We ran ωB97X on AgLaO8SSe (space group P3m1) (remark: doubtful: it includes the strain energy of another functional's geometry) and found that its ΔE_mix vs. P-3m1 LaAgS2O8 and P-3m1 LaAgSe2O8 is 6.997 meV/atom. We ran HISS on Mg6Sn2Sr (space group P4/mmm) (remark: doubtful) and found that its D(E) averaged from about 0.4 eV below to about 0.4 eV above E_F is 0.286 states/eV per atom. We ran GW (G0W0 from r²SCAN) on chalcopyrite copper indium telluride and found that its calculated max. energy gap near E_F is 0.517 eV and its calculated energy gap between occupied and unoccupied states is 0.517 eV. In experiments on it, the band gap is 0.95 eV (chalcopyrite, 298 K). We ran DFT-HSE06 on the (11-20) CoCu6Ni surface (space group P3m1) (5.0 Å thick film) (remark: doubtful: it includes the strain energy of another functional's geometry) and found that its specific surface energy is 1.6 J m⁻². We ran rVV10 on Ga2SeS (space group Cm) and found that its calculated energy band gap is 0.7 eV. We ran DFT-HSE06 on a neutral missing nitrogen atom (VN) (next to 1 Y and 5 Zr) in N4YZr3 (space group Cmmm) (32-site supercell, all Δμ = 0 relative to the elemental phases) (remark: doubtful: it includes the strain energy of another functional's geometry) and found that its defect formation energy is 3.4 eV. When the (100) surface of BaAu2Sn2 (space group P4/nmm) (9.5 Å film) is calculated with DFT-PBEsol, the D(E) averaged from about 0.2 eV below to about 0.2 eV above E_F is 0.549 states/eV per atom. When a two-dimensional structure of AsSe2 (space group C2) (2L) is calculated with DFT-r2SCAN (remark: doubtful), the conduction band minimum below the vacuum level is 3.6 eV. When lead substituting for gallium (PbGa) (site 1 of 8) in Ga8S2Se5Te (space group Pm) (1/32 substitution) is calculated with rVV10, the substitution energy is 1.5 eV. We ran DFT-r2SCAN on the (11-20) surface of Mg3N2 (space group R-3c) (8.1 Å film) and found that its specific surface energy is 1.7 J m⁻². We ran DFT-r2SCAN on TcPtO4 (space group P21/c) and found that its volume is 11 Å³ per atom. We ran r²SCAN+rVV10 on neutral hydrogen in an interstitial position (H_{i}) in bixbyite manganese(III) oxide (space group Ia-3) (O-rich case, periodic cell with 40 atoms) and found that its defect formation energy is 1.9 eV. When Rh substituting for Al in delafossite CuAlO2 (space group R-3m) (1 in 7) is calculated with PET-OMat-S+D3(BJ) (machine-learned potential), the substitution energy is 6.0 eV. When a neutral missing calcium atom (VCa) in CaNi3O4 (space group Pm-3n) (32-atom supercell) is calculated with PBEsol+DMFT, the max. long-lived d moment (PM state) is 1.389 μB and the largest instantaneous d-electron local moment is 1.670 μB. We ran rVV10 on SSe9Sn3Ti2 (space group Cm) and found that its calculated energy band gap is 0.0 eV. When the (001) CN2NbTi2 surface (space group I4/mmm) (12.8 Å thick film) is calculated with DFT-HSE06, the calculated energy band gap is 0.0 eV. When Cd substituting for Ga in Pt5GaP (space group P4/mmm) (1 in 4) is calculated with DFT-PBEsol, the substitution energy is 0.6 eV. We ran DFT-r2SCAN on the (110) Al3NiPtRu surface (space group P4mm) (4.3 Å thick film) and found that its mean NN distance is 2.487 angstrom, its geometric slab thickness excluding atomic radii is 2.154 angstrom and its shortest interatomic distance d_min is 2.433 angstrom. When nickel substituting for ruthenium (NiRu) (next to 8 Ru and 4 Ti) in Ru6TaTi (space group P4/mmm) (1/24 substitution) is calculated with DFT-HSE06, the D(E) averaged from about 0.4 eV below to about 0.4 eV above E_F is 0.747 states/eV per atom. When silicon substituting for germanium (Si_{Ge}) in GeSnV6 (space group Pm-3) (1/4 substitution) is calculated with PET-MAD-S 1.6 (machine-learned potential), the substitution energy is -0.4 eV. When the (100) InN6Sc2Y3 surface (space group C2/m) (5.0 Å thick film) is calculated with DFT-r2SCAN, the mean NN distance is 2.269 angstrom, the geometric slab thickness excluding atomic radii is 3.478 angstrom and the shortest interatomic distance d_min is 2.145 angstrom. We ran DFT-HSE06 on the (110) Si4TaW surface (space group P4/mmm) (6.8 Å thick film) and found that its electron work function is 4.3 eV. We ran DFT-HSE06 on In6Ti5 (space group Immm) and found that its calculated energy band gap is 0.0 eV. We ran DFT-HSE06 on a (001) slab of Bi4Sc5Se (thickness t ≈ 15 Å (ordered-cell indices), Sb substitution at the outermost Bi sites) (remark: doubtful) and found that its electron work function is 3.8 eV. When AgGaTe2 (silver gallium telluride) (space group P21/c) is calculated with DFT-PBEsol, the volume is 29 Å³ per atom. In the lab, AgGaTe2 (I-42d) shows a volume of 29.51 Å³/atom (diffraction). We ran SOGGA on a two-dimensional structure of CuC3NH4I (space group P-1) (2L) and found that its ionization energy is 4.3 eV. We ran PET-MAD-S 1.6 (machine-learned potential) on Ag2Al5Ca2Ga (space group Amm2) and found that its formation energy per atom is -0.3 eV atom⁻¹. When Cs2TlSb (space group P21/m) is calculated with DFT-HSE06, the shortest interatomic distance d_min is 3.021 angstrom. We ran DFT-HSE06 on the (001) F6ReSr surface (space group Fm-3m) (13.0 Å thick film) and found that its calculated energy band gap is 3.6 eV. We ran DFT-r2SCAN on P substituting for Se in Sc2S2Se (space group Immm) (1 in 7) and found that its substitution energy is 2.3 eV. We ran DFT-HSE06 on Ba4Br5Sb (space group C2/m) and found that its volume is 41 Å³ per atom. When Nb2Ru3Ti (space group P-3m1) is calculated with SevenNet-0 (machine-learned potential), the formation energy per atom is -0.4 eV atom⁻¹.